Computed values

Calculations on SnC [R3m] with r2SCAN yield a CBM effective mass of 0.08 m_e.
With PBE, we obtain for B-phase VO2 (-1% (100) biaxial strain) an average volume per atom of 11.3 Å3/atom. In experiments on unstrained VO2 (C2/m), the volume is 11.42 Å³/atom (diffraction).
With PBE, we obtain for ordered MgS0.5Se0.25Te0.25 [P3m1] a ρ of 2.874 g cm⁻³, an average distance from each atom to its closest neighbor of 2.529 angstrom, a lattice parameter a of 4.215 angstrom, a c-axis lattice parameter of 13.82 angstrom and an average distance from the Mg site to its 4 nearest neighbors of 2.590 angstrom.
With PBEsol, we obtain for HfTiCN [R3m] a (ρλ)_ab of 9.628 10⁻¹⁶ Ω m² and a ρλ along the c-axis of 9.301 10⁻¹⁶ Ω m².
With PBE, we obtain for Al4W [Cm] (+1% (010) biaxial strain) a first-shell W bond distance (max.) of 2.865 angstrom and a (010) out-of-plane strain of -0.527 %.
Calculations on In3NiCo2 [P-3m1] with PET-OMat-S (machine-learned potential) yield an elastic stiffness constant C44 of 34.41 GPa, a Poisson's ratio (Voigt–Reuss–Hill average) of 0.345, a longitudinal wave velocity of the polycrystalline aggregate of 4.263 km/s, a transverse wave speed cT in a polycrystalline solid of 2.075 km/s and a Debye temperature from elastic constants of 278.9 K.
With r2SCAN, we obtain for VKF6 [P42/mcm] a total magnetic moment per atom of 0.00 Bohr magnetons per atom.
Calculations on zinc-blende Si0.5Ge0.5 [F-43m] with PET-OMat-S (machine-learned potential) yield an average volume per atom of 22.0 Å3/atom.
Calculations on Ga2InPAs2 [P3m1] with PET-OMat-S (machine-learned potential) (remark: without LO-TO splitting) yield a highest-frequency Γ mode without LO–TO splitting of 313 cm^-1.
With PET-MAD-S 1.6 (machine-learned potential), we obtain for ordered In0.5Al0.5Sb [P-4m2] (-2.25% (001) biaxial strain) a min. optical phonon freq. at Γ (imag. as negative) of 45.33 cm^-1.
Calculations on Ca2TiSnO6 [P4/mmm] with PW91 yield a harmonic mean of the directional hole effective masses of 1.469 m_e.
Calculations on zinc-blende AlP [F-43m] (+1.2% (110) biaxial strain) with PBEsol0 yield a theoretical direct gap Eg,dir of 4.311 eV. Experiment gives unstrained AlP (F-43m) a smallest direct gap of 3.62 eV.
Calculations on Pb3PSb [P2] (P2 order) with rSCAN (remark: doubtful: it includes the strain energy of another functional's geometry) yield a formation energy from the elements of 0.16 eV/atom.
Calculations on ZnCd4Mg2Se7 [R3m] with PBE yield a CBM effective mass of 0.11 m_e.
Calculations on NbVO4 [P21] (uniaxial [100] strain of +1%) with PBEsol yield a first-shell Nb bond distance (max.) of 1.996 angstrom and an average strain perpendicular to the loading direction of -0.351 %.
With MACE-MPA-0+D3(BJ) (machine-learned potential), we obtain for NbLuO4 [P-4m2] a formation energy from the elements of -3.19 eV/atom.
With PBE, we obtain for a sheet of PtSe2 a CBM effective mass of 0.28 m_e.
With PBEsol, we obtain for TaCo4Al [P-3m1] (spins ferromagnetic) an average volume per atom of 11.8 Å3/atom.
Calculations on Ni3In3Sb2 [Pmm2] with MACE-MPA-0 (machine-learned potential) yield a formation energy from the elements of 0.03 eV/atom.
With PET-OMAD-S (machine-learned potential), we obtain for Cs2Pb2Cl3Br3 [P4mm] a formation energy from the elements of -1.46 eV/atom.
With revPBE, we obtain for CrFeB2 [I41md] a mean density of states in a window of roughly ±0.2 eV centred on EF of 0.535 states/eV per atom, a degree of spin polarisation around EF of -14.35 % and a largest on-site spin moment of 1.615 Bohr magnetons.
With GFN1-xTB (tight binding), we obtain for AlB3N3P [Cm] (+2% (001) biaxial strain) an average volume per atom of 10.6 Å3/atom.
With PBE, we obtain for ordered In0.5GaAl0.5O3 [R3] (+2.4% (0001) biaxial strain) a CBM effective mass of 0.22 m_e.
Calculations on CaO2 [I4/mmm] with r2SCAN yield a CBM effective mass of 1.32 m_e.